First-principles data

When Li$_{2}$TaSbO$_{6}$ (R3) (external pressure of 9 GPa) is calculated with vdW-DF-cx, the calculated smallest direct gap is 3.222 eV.

We ran GGA-PBEsol on Ga$_{6}$AlP$_{3}$As$_{4}$ (R3m) (+1.5% [11-20] uniaxial strain) and found that its calculated smallest direct gap is 0.796 eV.

As measured, AlSb (phase not stated) has a smallest direct gap of 2.2 eV (77 K). When wurtzite AlSb (P63mc) is calculated with GW (G0W0 from PBE), the calculated smallest direct gap is 1.645 eV.

When Ga$_{3}$SbAs$_{2}$ (I-4m2) is calculated with DFT-LDA (remark: doubtful: the gap is so narrow that the bands may be crossed or inverted), the calculated smallest direct gap is 0.052 eV.

When Na$_{2}$CO$_{3}$ (C2/m) is calculated with rSCAN, the calculated smallest direct gap is 4.514 eV.

We ran GFN1-xTB (tight binding) on HfSi$_{5}$N$_{8}$ (Pm) and found that its calculated smallest direct gap is 1.830 eV.

We ran HSE06@PBE on ordered Ga$_{0.5}$Al$_{0.5}$Sb (Cm) (shear strain of +4.5% between the [100] and [010] directions) and found that its calculated smallest direct gap is 0.948 eV.

When K4InTaCl12 (R-3m) (+3% biaxial strain in the (0001) plane, other dimensions held) is calculated with HSE06@PBE, the calculated smallest direct gap is 3.456 eV.

We ran DFT-LDA on In$_{2}$GaAlAs$_{4}$ (Pmm2) (shear strain of +1.2% between the [100] and [001] directions) and found that its calculated smallest direct gap is 0.280 eV.

When Tl$_{2}$Ga$_{2}$SeTe$_{3}$ (Fmm2) is calculated with PW91, the calculated smallest direct gap is 0.273 eV.

Experiment gives ZnSe0.5Te0.5 (alloy, F-43m) at ambient pressure a band gap of 2.3 eV. We ran GLLB-SC on Zn2SeTe (P3m1) (at 2 GPa) and found that its calculated smallest direct gap is 1.200 eV.

When PbSnO$_{2}$ (Pma2) (+2% (001) biaxial strain, out-of-plane dimension fixed) is calculated with PBE0@PBE (remark: doubtful: the k-points may have missed a band edge, or a crossing of bands), the calculated smallest direct gap is 3.465 eV.

We ran HSE06 hybrid DFT on ordered Cd$_{0.5}$Hg$_{0.5}$S (P-4m2) and found that its calculated smallest direct gap is 1.275 eV.

We ran B3LYP on Al$_{3}$As$_{2}$Sb (I-4m2) (biaxially strained by -2% in the (001) plane) and found that its calculated smallest direct gap is 2.494 eV.

When AlB$_{7}$N$_{8}$ (P-6m2) is calculated with PBE+D3, the calculated smallest direct gap is 2.693 eV.

We ran r2SCAN meta-GGA on ordered Ga$_{0.625}$Al$_{0.375}$N (P3m1) and found that its calculated smallest direct gap is 3.033 eV.

When HfSnO$_{4}$ (C2/m) (cell parameters taken from HfTiO$_{4}$) is calculated with r2SCAN meta-GGA, the calculated smallest direct gap is 4.308 eV.

We ran HSE06 hybrid DFT on HfGeO$_{4}$ (P-42$_{1}$m) and found that its calculated smallest direct gap is 4.024 eV.

Measurements on unstrained MgO (Fm-3m) find a band gap of 7.8 eV. When B4 MgO (+2.4% [0001] uniaxial strain) is calculated with PBE+D3(BJ), the calculated smallest direct gap is 3.595 eV.

As measured, GaP0.5As0.5 (alloy, F-43m) has a smallest direct gap of 2.04 eV (polycrystal, 1e+17 carriers per cm³, 300 K, electroreflectance). When ordered GaP$_{0.5}$As$_{0.5}$ (Cm) (biaxially strained by +3% in the (001) plane) is calculated with HSE06@PBE, the calculated smallest direct gap is 1.061 eV.

We ran WC on Tl$_{3}$SbS$_{3}$ (R3m) and found that its calculated smallest direct gap is 1.107 eV.

When MgPbS$_{2}$ (Pmmn) is calculated with GW (G0W0 from PBE), the calculated smallest direct gap is 2.088 eV.

We ran WC on MoSSe (P6$_{3}$mc) and found that its calculated smallest direct gap is 1.594 eV.

When ordered Cd$_{0.5}$Zn$_{0.5}$S (P3m1) (biaxially strained by -1.2% in the (10-10) plane) is calculated with PBE0@PBE, the calculated smallest direct gap is 2.934 eV.

When Pb3SnNb2O9 (P-3m1) (on the lattice of Ba3SnNb2O9) is calculated with GGA-PBE, the calculated smallest direct gap is 1.227 eV.

As measured, ZnO (wurtzite, P63mc) has a band gap of 3.37 eV (bulk). When rock-salt ZnO is calculated with HSE06@PBE, the calculated smallest direct gap is 3.620 eV.

We ran HSE03 on Zn$_{4}$SSe$_{2}$Te (P3m1) and found that its calculated smallest direct gap is 1.244 eV.

We ran HSE06@PBE on Cs$_{2}$SnICl$_{5}$ (I4mm) (+3% (100) biaxial strain, out-of-plane dimension fixed) and found that its calculated smallest direct gap is 2.783 eV.

We ran r2SCAN meta-GGA on a sheet of PdTe2 (+1% biaxial strain in its plane) and found that its calculated smallest direct gap is 1.452 eV.

When Sn$_{2}$SbVO$_{6}$ (Amm2) (cell parameters taken from Sn$_{2}$SbNbO$_{6}$) is calculated with GGA-PBE, the calculated smallest direct gap is 1.327 eV.

We ran HSE06 hybrid DFT on TiSiC$_{2}$ (P3m1) (+1% strain along the [0001] axis, no transverse cell relaxation) and found that its calculated smallest direct gap is 1.678 eV.

We ran HSE06@PBE on Ag2TaNbO6 (R3) (+2.4% biaxial strain in the (11-20) plane) and found that its calculated smallest direct gap is 3.805 eV.